Computed values

1. NiV₂ (space group Fm3̄m): PET-OMat-S (machine-learned potential) volume 14.5 Å³ per atom
2. ZB AsIn, +2.25% equibiaxial strain in (110): GGA-PBE volume 30.3 Å³ per atom [lab value: unstrained AsIn (F-43m): volume 27.79 Å³/atom (diffraction)]
3. CoNi2Cu (space group P2/m), -3.6% biaxial strain in the (010) plane: MACE-MPA-0 (machine-learned potential) volume 10.7 Å³ per atom
4. HgS₄Zn₃ (space group P3m1): MACE-MPA-0 (machine-learned potential) volume 21.8 Å³ per atom
5. IrPd (space group P-3m1): PET-OMat-S (machine-learned potential) volume 14.8 Å³ per atom
6. Al₄Ni₃Pt (space group R3): PET-OMat-S (machine-learned potential) volume 13.0 Å³ per atom
7. Ba3ZrSn2O9 (space group P4/mmm), +2.4% biaxial strain in the (001) plane: SevenNet-0 (machine-learned potential) volume 15.4 Å³ per atom
8. CdZnTe2 (space group R3m): MACE-MPA-0 (machine-learned potential) volume 33.2 Å³ per atom
9. BeS₂SeZn₂ (space group P3m1): GGA-PBE volume 19.3 Å³ per atom
10. Ti3Cu2Al (space group Pmmn): r²SCAN volume 14.9 Å³ per atom
11. Al₂AsP (space group Ima2): RPBE volume 22.7 Å³ per atom
12. Ge₄Si₅Sn (space group R3m), under 1 GPa: r²SCAN volume 22.2 Å³ per atom
13. HfSe₄Zr (space group P3̄m1): PET-OMAD-S+D3(BJ) (machine-learned potential) volume 22.5 Å³ per atom
14. HgSTeZn (space group Pmm2), +0.8% equibiaxial strain in (001): PET-OMat-S+D3(BJ) (machine-learned potential) volume 26.9 Å³ per atom
15. MgCl2 (space group P42/mnm), -1% biaxial strain in the (001) plane: MACE-MPA-0 (machine-learned potential) volume 22.2 Å³ per atom [lab value: unstrained MgCl2 (P-3m1): volume 22.68 Å³/atom (diffraction)]
16. Cd4SnSe5 (space group I4/mmm): GGA-PBEsol volume 23.1 Å³ per atom